Computed values

[r2SCAN] rock-salt zinc telluride [Fm-3m]: volume = 23.4 Å³/atom; vs expt.: ZnTe (F-43m): volume 28.22 Å³/atom (diffraction)
[PBEsol] In8AlGaP6As4 [C2]: volume = 25.4 Å³/atom
[PBEsol] Zr4RuNi [P4/mmm]: volume = 18.2 Å³/atom
[PBEsol] La4Pt3Au [Pmm2]: volume = 24.9 Å³/atom
[BLYP] YSn2 [P6/mmm]: volume = 29.2 Å³/atom
[optB88-vdW] B6Bi [R-3m]: volume = 10.9 Å³/atom
[r2SCAN] Y3ScO6 [R-3], +1.5% equibiaxial strain in (10-10): volume = 14.4 Å³/atom
[r2SCAN] BaSrTi2O6 (BST50) [R3m]: volume = 12.5 Å³/atom
[r²SCAN+D3(BJ)] C4H5NO4S [P-1]: volume = 9.8 Å³/atom; vs expt.: volume 10.29 Å³/atom (150 K, diffraction)
[PBEsol] Ni3HgAlGa [Pmmm]: volume = 12.8 Å³/atom
[r²SCAN+rVV10] CaC2 (calcium acetylide) [P-1]: volume = 15.8 Å³/atom; vs expt.: volume 16.32 Å³/atom (diffraction)
[r²SCAN+D3(BJ)] C18H22Al2O4Se2 [P-1], at 4 gigapascals: volume = 8.8 Å³/atom; vs expt.: C18H22Al2O4Se2 (P-1) at ambient pressure: volume 11.39 Å³/atom (163 K, diffraction)